PET-OMAD-S (machine-learned potential) gives monoclinic Sc₂InN₃ (space group C2/m) a heat of formation of -1.32 eV per atom.

MACE-MPA-0 (machine-learned potential) predicts that cubic PbSrHfNbO₆ (space group F4̄3m) (-1% (001) biaxial strain) has a volume per atom of 13.9 A^3/atom.

PBE predicts that rhombohedral In₃GaYN₅ (space group R3m) has a volume per atom of 15.7 A^3/atom.

rev-vdW-DF2 predicts that tetragonal Zn₂Ge₃Sn₃O₈ (space group P4mm) has a volume per atom of 16.2 A^3/atom.

HSE06@PBE gives trigonal CdZn₅S₆ (space group P3m1) a calculated band gap Eg of 2.64 eV.

PBEsol gives monoclinic YSc₂GaN₄ (space group P2/m) (remark: without LO-TO splitting) a top zone-centre optical mode of 657 cm^-1.

MACE-MPA-0+D3(BJ) (machine-learned potential) gives CdI2-type tin diselenide (uniaxial strain ∥ [0001]: -1.5%) an E_strain of 0.400 meV per atom and an axial stress under uniaxial loading (tensile positive) of -0.330 GPa.

PBEsol predicts that trigonal Hg₂SeTe (space group P3m1) (remark: without LO-TO splitting) has a top zone-centre optical mode of 161 cm^-1.

PBE gives hexagonal HfMn₆Ge₆ (space group P6/mmm) a heat of formation of -0.28 eV per atom.

PBEsol gives tetragonal AgNi (space group P4/mmm) a mean density of states in a window of roughly ±0.2 eV centred on EF of 1.421 states/eV per atom, a mean Fermi velocity ⟨vF⟩ of 2.593 10⁵ m/s, a spin polarisation of the electronic states near the Fermi level of -56.99 % and a largest single-site spin moment (m_max) of 0.295 μ_B.

HSE06@PBE gives trigonal Y₂InN₃ (space group P3̄m1) (uniaxial strain ∥ [0001]: +2%) a calculated lowest direct bandgap of 1.864 eV.

WC predicts that GeBi3SbS7 (space group P3m1) (-2% biaxial strain in the (0001) plane) has a conduction-band effective mass of 0.22 m_0.

HSE06 predicts that orthorhombic In₅AlAs₄P₂ (space group Pmm2) has a calculated band gap Eg of 0.99 eV.

PET-MAD-S 1.6+D3(BJ) (machine-learned potential) predicts that tetragonal Zn₂SeS (space group P4̄m2) has an arithmetic mean of the Voigt and Reuss shear moduli of 32.08 GPa, a Hill-averaged Young's modulus of 83.53 GPa, a stiffness matrix element C11 of 121.4 GPa, a stiffness matrix element C12 of 32.41 GPa, a stiffness matrix element C13 of 57.05 GPa and a stiffness matrix element C33 of 96.14 GPa.

PBEsol gives cubic Rb₂AgSbCl₆ (space group Fm3̄m) a volume per atom of 29.0 A^3/atom.

PBEsol gives monoclinic GeSiN₂O (space group P2₁) (-1.2% (001) biaxial strain) a conduction-band effective mass of 0.43 m_0.

PBE+U predicts that cubic RbTl₂CrF₆ (space group Fm3̄m) has a volume per atom of 19.5 A^3/atom.

PET-OMAD-S+D3(BJ) (machine-learned potential) gives α-lithium nitride (remark: without LO-TO splitting) a top zone-centre optical mode of 758 cm^-1.

PW91 gives cubic CsO₄Cl (space group F4̄3m) (+2.4% (001) biaxial strain) (remark: without LO-TO splitting) a top zone-centre optical mode of 996 cm^-1.

rVV10 gives hexagonal chromium diselenide (space group P6₃/mmc) a calculated lowest direct bandgap of 0.697 eV. Experimentally, CrSe2 (1H (trigonal prismatic) monolayer, P63/mmc) has a band gap of 0.75 eV (monolayer, film, nanostructure, scanning tunneling spectroscopy).

rev-vdW-DF2 gives rhombohedral GeBiSbTe₄ (space group R3m) (uniaxial strain ∥ [11̄00]: +1.2%) an E_strain of 0.687 meV per atom and an axial stress under uniaxial loading (tensile positive) of 0.604 GPa.

PBEsol predicts that Mn3Ni3Sn2 (space group Amm2) (+2.4% biaxial strain in the (001) plane, other dimensions held) has an average nearest-neighbour interatomic distance of 2.536 angstrom, a shortest Ni–neighbor distance in the first coordination shell of 2.498 angstrom and a distance from Ni to its farthest first-shell neighbor of 2.912 angstrom.

revPBE+D3 gives HgGaTe2 (space group R-3m) (on the lattice of InGaTe2) (remark: doubtful) a mean density of states in a window of roughly ±0.2 eV centred on EF of 0.232 states/eV per atom.

PET-OMat-S (machine-learned potential) gives orthorhombic In₂AlSbAs₂ (space group Imm2) a heat of formation of -0.24 eV per atom.

PBE+U gives trigonal Cs₂Ni₂Si₂O₇ (space group P3̄1m) an a-axis length of 5.366 angstrom and a lattice parameter c of 6.788 angstrom.

MACE-MPA-0 (machine-learned potential) gives tetragonal Pb₂TiRuO₆ (space group P4/mmm) a heat of formation of -1.76 eV per atom.

r2SCAN gives an ultrathin sheet of iron(II) sulfide (uniaxially strained in-plane by -1.5%, normal to a shortest lattice vector) a calculated band gap Eg of 0.00 eV.

PBE+U predicts that tetragonal KNaFeF₄ (space group I4mm) (under an applied pressure of 12 GPa) has a largest single-site spin moment (m_max) of 3.594 μ_B.

PBEsol gives rhombohedral NbMo (space group R3̄m) an a-axis length of 3.075 angstrom, a lattice parameter c of 12.27 angstrom, a ρ of 9.362 g cm⁻³ and an average nearest-neighbour interatomic distance of 2.708 angstrom.

MACE-MPA-0 (machine-learned potential) predicts that elpasolite Cs2LiYCl6 (space group Fm-3m) (+0.5% biaxial strain in the (110) plane) has a volume per atom of 30.4 A^3/atom. When unstrained Cs2LiYCl6 (Fm-3m) is measured, the volume is 28.82 Å³/atom (diffraction).

r2SCAN predicts that alpha′-CoFe has a mean density of states in a window of roughly ±0.2 eV centred on EF of 0.249 states/eV per atom, a mean Fermi velocity ⟨vF⟩ of 8.482 10⁵ m/s, a spin polarisation of the electronic states near the Fermi level of -0.65 % and a largest single-site spin moment (m_max) of 3.184 μ_B. In the lab, it shows an ordered moment of 3 μB (CuZn type, for Fe, ordered state).

vdW-DF-cx predicts that Ag2CuSn (space group Pmm2) has a mean density of states in a window of roughly ±0.2 eV centred on EF of 0.272 states/eV per atom.